1. SiSn (space group Cm, monoclinic), biaxially strained by -2% in the (010) plane: GGA-PBEsol volume 26.1 Å³ per atom
2. CuAl (space group R-3m, rhombohedral): r²SCAN volume 13.3 Å³ per atom [experiment: CuAl (C2/m): volume 14.03 Å³/atom (diffraction)]
3. CdKCl3 (space group Pm-3m, cubic): GGA-PBE volume 28.8 Å³ per atom
4. Al12GdMg16 (space group R3m, rhombohedral): PBE+U volume 20.3 Å³ per atom